First-principles data

CaAlSiN3 (Cc), structure relaxed at the r²SCAN level by LC-ωPBE → calculated least direct gap 10.10 eV [experimental value: CaAlSiN3 (alloy, Cmc21): band gap 5.0 eV]
Heusler Ru2MnSi (Fm-3m) by revPBE+D3 → volume 12.4 Å³/atom
hcp Sc by BEEF-vdW → longitudinal speed of sound 5.54 km/s, transverse speed of sound 3.14 km/s, Debye temperature 357 K [experimental value: longitudinal speed of sound 5.57 km/s (polycrystal, transducer transit time), transverse speed of sound 3.07 km/s (polycrystal, transducer transit time), Debye temperature 360 K (hcp)]
C15 LaPt2 by r2SCAN+rVV10 → lattice constant a 7.788 Å [experimental value: a = 7.755 Å (diffraction)]
CeSi (Pnma) by PET-OMATPES (a learned potential that was trained on r2SCAN), at its own relaxed structure and not DFT's → formation energy -0.75 eV/atom
fluorite-type TiH2 by vdW-DF2 → lattice constant a 4.512 Å [experimental value: a = 4.44 Å (fcc)]
β-Ti3Au by HSE06+D3 → lattice constant a 4.988 Å [experimental value: a = 5.094 Å (A15)]
Ba2InSbSe5 (Cmc2_1) by r2SCAN+rVV10 → volume 29.9 Å³/atom [experimental value: volume 29.56 Å³/atom (153 K, diffraction)]